{"compound": "BaCdAsF", "space_group": "P4/nmm, tetragonal", "experimental value": "a = 4.401 Å (powder)", "method": "DFT-LDA", "a-axis lattice constant [Å]": 4.333, "lattice constant c [Å]": 9.246, "theoretical density [g/cm3]": 6.576, "⟨dNN⟩ [Å]": 2.668}
{"compound": "YSc2AlN4", "space_group": "I4/mmm, tetragonal", "method": "SevenNet-l3i5 (machine-learned potential)", "c44 [GPa]": 124.5, "ν_VRH": 0.233, "polycrystalline longitudinal elastic wave velocity vl [km s⁻¹]": 8.645, "speed of sound (shear waves, polycrystal) [km s⁻¹]": 5.103, "θD from elastic constants [K]": 740.1}
{"compound": "In4GaAs5", "space_group": "R3m, rhombohedral", "method": "PET-MAD-S 1.6 (machine-learned potential)", "volume per atom [Å^3/atom]": 27}
{"compound": "TiSn3S4Se4", "space_group": "P3m1, trigonal", "system": "+2% uniaxial strain along [0001], other dimensions held", "method": "DFT-LDA", "remark": "doubtful: the gap is so narrow that the bands may be crossed or inverted", "calculated band-gap energy [eV]": 0.1}
{"compound": "K2TaNbO6", "space_group": "P4mm, tetragonal", "system": "+0.75% uniaxial strain along [100]", "method": "GGA-PBE", "energy relative to the unstrained structure [meV atom⁻¹]": 0.687, "uniaxial normal stress (compression negative) [GPa]": 2.376}
{"compound": "NbP", "space_group": "I41md, tetragonal", "system": "-1.5% biaxial strain in the (110) plane", "method": "SevenNet-0 (machine-learned potential)", "energy relative to the unstrained structure [meV atom⁻¹]": 7.006, "mean in-plane stress (negative in compression) [GPa]": -4.747}
{"compound": "Ba2InNbO6", "space_group": "P4/mmm, tetragonal", "system": "+2% biaxial strain in the (001) plane", "method": "GGA-PBEsol", "volume per atom [Å^3/atom]": 15}
{"compound": "ScBSF4", "space_group": "F-43m, cubic", "method": "SevenNet-0 (machine-learned potential)", "volume per atom [Å^3/atom]": 12}